Simulation summary

Task: estimate the hybrid DFT (HSE06) result for LiCuZnTe2 (space group Cm) (spin-unpolarized).
Answer: volume 24.8 Å3/atom

Task: estimate the r2SCANh result for spinel Hf3N4.
Answer: calculated band-gap energy 1.92 eV
When Hf3N4 (I-43d) is measured, the band gap is 2.05 eV (soft X-ray absorption and emission spectroscopy).